Crystal, Symmetry, System, Theory, Remark, Result, experimental value
LiGaSeS, "P2/c, #13", "SL with (m, n) = (2, 2)", DFT-HSE06, -, computed band gap 1.81 eV, -
NbW3, "R-3m, #166", -, PW91, -, density of states within about 0.4 eV of the Fermi level 0.427 states/eV per atom, -
HfSe2, -, "nanosheet, two monolayers stacked with a 180° twist, selenium above hafnium", DFT (LDA), doubtful, electron affinity 5.35 eV, -
V2TaTiC4, P2/c, 2 + 2 superlattice, SevenNet-l3i5 (machine-learned potential), -, volume 9.9 Å³/atom, -
Pd, "Fm-3m, #225", -, DFT-PBE, -, density 11.56 g/cm³; mean distance to the nearest neighbour 2.786 Å; lattice constant a 3.939 Å; mean distance from Pd to its 12 nearest neighbours 2.786 Å, "density 12.02 g/cm³ (at STP), a = 3.9 Å (photographic X-ray diffraction)"
CdZnSSe, "P3m1, #156", -, DFT-PBEsol, -, electron effective mass 0.10 m_e, -
Bi2AlRuO6, R3, 1 + 1 superlattice, DFT-r2SCAN, -, volume 11.7 Å³/atom, -
Ti2Pt2GeSi, "P-4m2, #115", -, GW (G₀W₀@PBE), -, computed band gap 1.26 eV, -
MoSSe, -, nanosheet, DFT-r2SCAN, doubtful, electron affinity 4.46 eV, -
SnZnSe2, -, "nanosheet, double layer, interlayer rotation 180°, Se–Se eclipsed across the interface", HSE03, doubtful, electron affinity 5.63 eV, -
CsSnIClBr, "Pmmm, #47", "SL with (m, n) = (1, 1)", MS2, -, formation energy -1.29 eV/atom, -
MoSeTe, -, "nanosheet, bilayer, 180° twist, Te above a hollow site", rev-vdW-DF2, -, lattice constant a 3.421 Å; mean distance to the nearest neighbour 2.607 Å; height between the outermost atoms 10.41 Å; spacing of the two layers' centres 6.925 Å, -
Li2F, "P-3m1, #164", -, SCAN, doubtful: it includes the strain energy of another functional's geometry, formation energy -2.03 eV/atom, -
Bi2Te3, -, nanosheet, PBE+D3(BJ), -, electron affinity 4.30 eV, -
Zr2AlAsTe2, "P-4m2, #115", -, PET-OMat-S (machine-learned potential), doubtful: it relaxed to a cell whose proportions differ from the given one's by over 8%, formation energy -0.84 eV/atom, -
ZrS2, -, "nanosheet, 180°-twisted bilayer with S directly above non-interfacial S", PBE+D3(BJ), -, lattice constant a 3.638 Å; mean distance to the nearest neighbour 2.557 Å; height between the outermost atoms 8.736 Å; spacing of the two layers' centres 5.817 Å, -
Si3CSn2, "Cm, #8", -, DFT-PBEsol, -, volume 19.3 Å³/atom, -
EuSrAg2As2, "P-3m1, #164", -, rSCAN, doubtful: it includes the strain energy of another functional's geometry, formation energy -0.90 eV/atom, -
PdPtGeSi, "P21, #4", "SL with (m, n) = (2, 2)", DFT-PBE, -, volume 16.0 Å³/atom, -
Nb2AsP, "Imm2, #44", -, DFT-PBEsol, -, formation energy -0.92 eV/atom, -
PdFeCoNi, "Pmmm, #47", -, DFT-PBE, -, magnetic moment 1.37 μB/atom, "Fe0.25Co0.25Ni0.25Pd0.25 (alloy, Fm-3m): saturation moment per atom 1.458 μB (50 K, isothermal magnetization curve)"
HfTiTaNbN4, "P2/m, #10", "SL with (m, n) = (1, 1)", DFT-r2SCAN, -, volume 10.6 Å³/atom, -
rhombohedral MoS2, -, -, HSE06@PBE, -, computed band gap 1.23 eV, -
NaTaO3, "Amm2, #38", -, DFT-PBEsol, -, electron effective mass 0.41 m_e, -
Zn2STe, "P3m1, #156", -, PBE+D3(BJ), -, formation energy -0.54 eV/atom, -
CoIrAl2, P4/mmm, -, PET-OMat-S (machine-learned potential), -, volume 12.8 Å³/atom, -
Ru2Co2Zn2SiGe, "P-4m2, #115", "SL with (m, n) = (1, 1)", DFT-r2SCAN, -, density of states within about 0.4 eV of the Fermi level 0.378 states/eV per atom, -
Cd2Hg2SeSTe2, "Pmm2, #25", "SL with (m, n) = (2, 2)", DFT-PBEsol, -, density 6.754 g/cm³; mean distance to the nearest neighbour 2.656 Å; lattice constant a 4.428 Å; lattice constant b 17.73 Å; lattice constant c 6.216 Å; mean distance from S to its 4 nearest neighbours 2.582 Å, -
CuAu-ordered Ga2SbAs, "P-4m2, #115", "SL with (m, n) = (1, 1)", DFT-PBEsol, "doubtful: the k-mesh, or the interpolation on it, may be too coarse", bulk modulus 57 GPa, -
NaLiSe2, "P63/mmc, #194", -, PBE+D3(BJ), -, computed band gap 0.33 eV, -
TiNbCN, "P3m1, #156", -, DFT-r2SCAN, -, volume 10.4 Å³/atom, -
SnSb2Se2Te2, -, nanosheet, DFT (LDA), doubtful, ionization potential 5.28 eV, -